Simulation summary

Si₇C [#215], biaxially strained by -4.5% in the (001) plane by PBEsol => atomic volume 16 Å³/atom
fluorite-type MgF₂ by PBEsol => a 4.924 angstrom, volumetric mass density 3.467 g/cc, average nearest-neighbor distance ⟨d_NN⟩ 2.132 angstrom, minimum first-shell coordination distance d_min of Mg 2.132 angstrom, longest center-to-vertex distance in the Mg coordination polyhedron 2.132 angstrom [observed: MgF2 (sellaite, P42/mnm): density = 3.148 g/cm³ (artificial material)]
Sc₂Se₂Te [#160] by GW (G0W0@PBEsol) => theoretical bandgap energy 0.9 eV
tetragonal GeO₂, biaxially strained by -2% in the (001) plane by PBE => lowest ω_opt(Γ) (< 0 if imaginary) 147.6 cm⁻¹, ε_∞ (isotropic average) 4.476, directionally averaged long-wavelength refractive index 2.116 [observed: unstrained GeO2 (P42/mnm): electronic permittivity = 4.1 (in the basal plane); unstrained GeO2 (crystalline, 6-coordinated Ge, P42/mnm): refractive index = 2.016 (at 589 nm, mean over crystal directions if anisotropic)]